First-principles data

Task: estimate the MACE-MPA-0 (machine-learned potential) result for CoNiGeSi in P21/m (+2% biaxial strain in the (010) plane, other dimensions held).
Answer: energy difference ΔE with respect to the unstrained lattice 10.76 meV per atom and average of the two in-plane principal stresses (tension taken as positive) 6.436 GPa

Task: estimate the GGA-PBEsol result for Hf2 O8 Si1 Ti1 in I-4m2.
Answer: ρ_calc 6.848 g cm⁻³, mean nearest-neighbour distance 1.780 angstrom, cell length a 6.652 angstrom, length of lattice vector c 6.147 angstrom and average Ti-site bond length (4 nearest neighbors) 1.786 angstrom

Task: estimate the GGA-PBEsol result for Ni3S4 in Fd-3m.
Answer: bulk modulus K 136 GPa

Task: estimate the PET-OMat-S (machine-learned potential) result for Cd1 S2 Zn1 in P3m1 (+3% (0001) biaxial strain, out-of-plane dimension fixed).
Answer: energy difference ΔE with respect to the unstrained lattice 16.01 meV per atom and average of the two in-plane principal stresses (tension taken as positive) 3.462 GPa

Q: What does GGA-PBE give for Mn2Al3Si2 in Pnma?
A: The volume is 13 Å³/atom.

Q: What does revTPSS give for BaCa3O4 in C2/m (remark: doubtful)?
A: The average electron effective mass is 0.53 m_0.

Task: estimate the r²SCAN result for Ga1 In5 Sb6 in C2/m (P = 2 GPa).
Answer: longest Sb–neighbour distance in the first coordination sphere 3.060 angstrom and dilatation ΔV/V -3.254 %

Q: What does GGA-PBEsol give for monoclinic Ba2BiTaO6?
A: The calculated band gap is 2.4 eV.
In experiments on Ba2BiTaO6 (R-3), the band gap is 3.2 eV (film, 40 nm, optical absorption).

Task: estimate the PBE+D3(BJ) result for zinc blende cadmium telluride.
Answer: volume 35 Å³/atom
Experimentally, it has a volume of 34.01 Å³/atom (diffraction).

Q: What does HSE06 give for Ge1 S2 Sb2 Te2 in R3m ((0001) in-plane biaxial strain of +3%)?
A: The calculated smallest valence-to-conduction band gap at the same k-point is 0.737 eV.

Q: What does revPBE give for rock-salt NaCl in Fm-3m (+2% uniaxial strain along [001], other dimensions held)?
A: The energy difference ΔE with respect to the unstrained lattice is 0.308 meV per atom and the applied uniaxial stress (σ > 0 for tension) is 0.651 GPa.

Q: What does MACE-MPA-0 (machine-learned potential) give for HfZr3O8 in Cmmm?
A: The volume is 11 Å³/atom.

Task: estimate the LDA result for Ag1 Al2 Ti1 in P4/mmm (P = 1.5 GPa).
Answer: density of states N(E) averaged over approximately EF ± 0.2 eV 0.473 states/eV per atom and ⟨vF⟩ 4.638 10⁵ m/s

Task: estimate the GGA-PBEsol result for Hf1 O6 Sn1 Sr2 in P4/mmm (P = 2 GPa) (remark: doubtful).
Answer: hole eff. mass (directional harmonic avg.) 1.300 m_0

Q: What does revPBE give for fcc palladium ((110) in-plane biaxial strain of -2%)?
A: The density of states N(E) averaged over approximately EF ± 0.2 eV is 2.003 states/eV per atom and the ⟨vF⟩ is 3.098 10⁵ m/s.

Task: estimate the TPSS result for O8 Ti3 W1 in P2/m (P = 5 GPa).
Answer: density of states N(E) averaged over approximately EF ± 0.4 eV 0.382 states/eV per atom

Q: What does SevenNet-l3i5 (machine-learned potential) give for Al10 Ta1 W1 in P312?
A: The bulk modulus K is 126 GPa.

Task: estimate the GGA-PBEsol result for O8 Pb1 Si1 Ti2 in P3m1 (P = 1 GPa).
Answer: dilatation ΔV/V -1.051 %

Task: estimate the GGA-PBE result for manganese(II) oxide in R-3m (-3% (0001) biaxial strain, out-of-plane dimension fixed).
Answer: calculated band gap 1.1 eV
Experiment gives unstrained MnO (Fm-3m) a band gap of 3.6 eV.

Task: estimate the GGA-PBE result for sulfur in Pm-3m (+0.5% [111] uniaxial strain) (remark: doubtful: the k-mesh, or the interpolation on it, may be too coarse).
Answer: cell length a 2.577 angstrom, ρ_calc 3.112 g cm⁻³, mean nearest-neighbour distance 2.577 angstrom, shortest S–neighbor distance in the first coordination shell 2.577 angstrom, longest S–neighbour distance in the first coordination sphere 2.577 angstrom and mean transverse normal strain -0.274 %
Experiment gives unstrained S (rhombic α, Fddd) a density of 2.07 g/cm³ (293 K).

Task: estimate the GGA-PBEsol result for Al1 C2 Ga1 W4 in P-6m2 (+0.5% [0001] uniaxial strain).
Answer: calculated band gap 0.0 eV

Task: estimate the PET-OMat-S+D3(BJ) (machine-learned potential) result for B4N3P in P-6m2 (remark: without LO-TO splitting).
Answer: highest-frequency Γ mode without LO–TO splitting 1633 cm-1

Q: What does GGA-PBEsol give for FeCoNi2B2 in Fmm2?
A: The cell length a is 4.160 angstrom, the unit-cell edge length b is 7.038 angstrom, the length of lattice vector c is 6.972 angstrom, the ρ_calc is 8.258 g cm⁻³, the mean nearest-neighbour distance is 2.105 angstrom and the shortest Co–neighbor distance in the first coordination shell is 2.122 angstrom.

Q: What does GGA-PBEsol give for HfZrTi2O8 in C222 (-0.8% uniaxial strain along [001])?
A: The longest Zr–neighbour distance in the first coordination sphere is 2.163 angstrom and the mean transverse normal strain is 0.336 %.